DFT (PBE) run on kesterite-type SnMgCu2S4, +3% equibiaxial strain in (001), other strain components zero (remark: doubtful: the gap is so narrow that the bands may be crossed or inverted) finished: calculated bandgap energy = 0.11 eV; vs measured: SnMgCu2S4 (I-4): band gap 1.55 eV (film, optical absorption)
r2SCAN meta-GGA run on Ge finished: isotropic shear modulus μ (Hill approximation) = 54.99 GPa, Young's modulus E in the Hill approximation = 131.7 GPa, elastic constant C11 = 127.3 GPa, elastic constant C12 = 45.02 GPa, elastic constant C44 = 66.76 GPa; vs measured: shear modulus 56.6 GPa (diamond, isotropic polycrystal average), Young's modulus 141 GPa (single crystal), C11 128.9 GPa (single crystal, 298 K), C12 47.9 GPa (diamond, single crystal), C44 66.8 GPa (diamond cubic, single crystal, 298 K, n-type, 45 ohm cm)
PET-MAD-S 1.6 (machine-learned potential) run on wurtzite SiGe finished: cell volume per atom = 21.4 A^3/atom
SCAN run on Ru3Mo2NiCu2 (C222), on the lattice of Ru3Co2NiCu2 finished: density of states N(E) averaged over approximately EF ± 0.2 eV = 0.785 states/eV per atom
DFT (PBEsol) run on CuSr2CBr (P4/mmm) (remark: doubtful: it includes the strain energy of another functional's geometry) finished: E_form = -0.51 eV atom⁻¹
DFT (PBEsol) run on rock-salt HfN (Fm-3m, #225) finished: density of states N(E) averaged over approximately EF ± 0.2 eV = 0.300 states/eV per atom, ⟨vF⟩ = 11.02 10⁵ m/s
DFT (PBEsol) run on double perovskite TiCa2SiO6, +4.5% equibiaxial strain in (001), other strain components zero (remark: doubtful) finished: harmonic average of the effective mass of holes over crystal directions = 1.132 m₀
DFT-LDA run on HgIr4Mn2Ge (R-3m, #166), -1.5% equibiaxial strain in (0001) finished: calculated bandgap energy = 0.00 eV
SevenNet-l3i5 (machine-learned potential) run on Al4CuNi (P4/mmm, #123) finished: bulk modulus = 110 GPa
DFT (PBE) run on half-Heusler CuCdSb finished: bulk modulus = 68 GPa
PET-OMat-S+D3(BJ) (machine-learned potential) run on chalcopyrite CdSiAs2 (I-42d, #122), +3% equibiaxial strain in (001) finished: cell volume per atom = 24.2 A^3/atom
LDA (VWN) run on hexagonal Pt2Si, under uniaxial strain of +3% in the [1-100] direction finished: density of states N(E) averaged over approximately EF ± 0.2 eV = 0.195 states/eV per atom
DFT (PBEsol) run on PbO, 2D slab finished: E_vac − E_CBM = 2.09 eV
DFT (PBE) run on Ag finished: bulk modulus = 91 GPa; vs measured: bulk modulus 101 GPa (fcc, 298 K)
DFT (PBE) run on Co6V2P3 (Pmmn, #59) finished: E_form = -0.53 eV atom⁻¹
optB86b-vdW run on HfVTi2O8 (Cmm2), -0.5% biaxial strain in the (100) plane (remark: doubtful) finished: spin polarisation in the vicinity of the Fermi level = 91.56 %
DFT-LDA run on Al3PAsSb (P3m1, #156) finished: elastic constant C33 = 142.5 GPa, elastic constant C44 = 34.83 GPa, Poisson's ratio (Voigt–Reuss–Hill average) = 0.261, estimated Vickers hardness (empirical correlation) = 6.033 GPa, longitudinal wave speed cL in a polycrystal = 5.819 km/s, transverse wave speed cT in a polycrystalline solid = 3.310 km/s
PBE+U run on CdFeCoF6 (C2/c) finished: cell volume per atom = 13.6 A^3/atom
r2SCAN meta-GGA run on AlV2O4 (Imma, #74) finished: density of states N(E) averaged over approximately EF ± 0.4 eV = 0.246 states/eV per atom, spin polarisation in the vicinity of the Fermi level = 99.90 %, largest single-site spin moment (m_max) = 2.316 μB
r2SCAN meta-GGA run on WReSSe3 (P3m1) finished: density of states N(E) averaged over approximately EF ± 0.2 eV = 0.397 states/eV per atom, spin polarisation in the vicinity of the Fermi level = 68.51 %, largest single-site spin moment (m_max) = 0.837 μB
DFT (PBEsol) run on TiGeO4 (Cmmm, #65) (remark: doubtful) finished: mean electronic dielectric constant ε∞ = 5.978
DFT (PBE) run on SnGeSi6 (P1, #1), 56% unlike-species pairs, P1 ordering finished: cell volume per atom = 22.5 A^3/atom
DFT (PBEsol) run on Mo (Fm-3m, #225) finished: cell volume per atom = 15.5 A^3/atom; vs measured: Mo (Im-3m): volume 15.58 Å³/atom (diffraction)
SevenNet-0 (machine-learned potential) run on PdTiGe (P-62m, #189), -2% equibiaxial strain in (0001) finished: ΔE vs. the undeformed cell = 4.467 meV per atom, half-trace of the in-plane stress tensor (compression negative) = -2.438 GPa